compound	symmetry	system	functional	remark	result	experiment
Sc3Ir2Ag	P4/mmm, No. 123	-	r2SCAN	doubtful	D(E) averaged from about 0.2 eV below to about 0.2 eV above E_F 0.383 states/eV per atom	-
L12 ZrIr3	-	keeping the ZrPt3 lattice	LDA	-	D(E) averaged from about 0.2 eV below to about 0.2 eV above E_F 0.735 states/eV per atom; ⟨v_F⟩ 4.980 10⁵ m/s	-
Cu2HgPbS4	I-42m, No. 121	-	WC	-	D(E) averaged from about 0.2 eV below to about 0.2 eV above E_F 0.277 states/eV per atom	-
Ca2Al2In	Immm, No. 71	keeping the Ca2Zn2In lattice	HSEsol	-	D(E) averaged from about 0.2 eV below to about 0.2 eV above E_F 0.508 states/eV per atom	-
LuAl	Pm-3m, No. 221	uniaxially strained by +1.6% along [001]	HSE06	-	D(E) averaged from about 0.2 eV below to about 0.2 eV above E_F 0.345 states/eV per atom; ⟨v_F⟩ 8.020 10⁵ m/s; E_strain 1.122 meV/atom; uniaxial stress (+ tensile, − compressive) 1.018 GPa	-
Mg3RhGa2	Immm, No. 71	-	r2SCAN+SOC	-	D(E) averaged from about 0.2 eV below to about 0.2 eV above E_F 0.432 states/eV per atom	-
TaNiGe	P63mc	-	r2SCAN	-	D(E) averaged from about 0.2 eV below to about 0.2 eV above E_F 0.431 states/eV per atom; direction-averaged Drude plasma frequency 2.933 eV; basal-plane Drude plasma energy ħω_p 1.455 eV; free-carrier plasma energy in the c direction 4.645 eV; bulk resistivity × MFP, directional mean 22.34 10⁻¹⁶ Ω m²; resistivity–mean free path product in the basal plane 82.53 10⁻¹⁶ Ω m²	-
antiperovskite Co4N	-	under biaxial strain of +2.4% in the (001) plane, other dimensions fixed	PBEsol	-	D(E) averaged from about 0.2 eV below to about 0.2 eV above E_F 1.352 states/eV per atom; spin polarization ratio near the Fermi energy -80.65 %; maximum local spin moment 1.951 μ_B; E_strain 19.93 meV/atom; average in-plane stress (σ_xx + σ_yy)/2 (tensile > 0) 12.57 GPa	Co4N (Pm-3m): ordered moment = 1.48 μB (film, for Co, 300 K, XMCD)
Zr3MnO	Pm-3m, No. 221	-	r2SCAN+SOC	-	D(E) averaged from about 0.2 eV below to about 0.2 eV above E_F 0.710 states/eV per atom; maximum local spin moment 3.876 μ_B; largest orbital moment magnitude on any atom 0.011 μ_B	-
IrGe2	Fm-3m, No. 225	keeping the IrSn2 lattice	HISS+SOC	-	D(E) averaged from about 0.2 eV below to about 0.2 eV above E_F 0.406 states/eV per atom; ⟨v_F⟩ 7.080 10⁵ m/s	-
ordered CuS0.5Te0.5	P-4m2, No. 115	-	r2SCAN	-	D(E) averaged from about 0.2 eV below to about 0.2 eV above E_F 0.596 states/eV per atom; ⟨v_F⟩ 4.872 10⁵ m/s; direction-averaged Drude plasma frequency 4.735 eV; basal-plane Drude plasma energy ħω_p 5.247 eV; free-carrier plasma energy in the c direction 3.493 eV; bulk resistivity × MFP, directional mean 13.42 10⁻¹⁶ Ω m²	-
Ti2NbSb	P4/mmm, No. 123	-	optB88-vdW	-	D(E) averaged from about 0.2 eV below to about 0.2 eV above E_F 0.825 states/eV per atom; ⟨v_F⟩ 3.053 10⁵ m/s	-
In2BNP2	Cm, No. 8	-	revTPSS	-	D(E) averaged from about 0.2 eV below to about 0.2 eV above E_F 0.051 states/eV per atom	-
Si2C	I-4m2, No. 119	keeping the Ge2C lattice	PBEsol	-	D(E) averaged from about 0.2 eV below to about 0.2 eV above E_F 0.094 states/eV per atom	-
Sr2TiAlO6	Fm-3m, No. 225	-	r2SCAN	-	D(E) averaged from about 0.2 eV below to about 0.2 eV above E_F 0.425 states/eV per atom	-
In3RhGa2	Immm, No. 71	-	HSE06	-	D(E) averaged from about 0.2 eV below to about 0.2 eV above E_F 0.309 states/eV per atom	-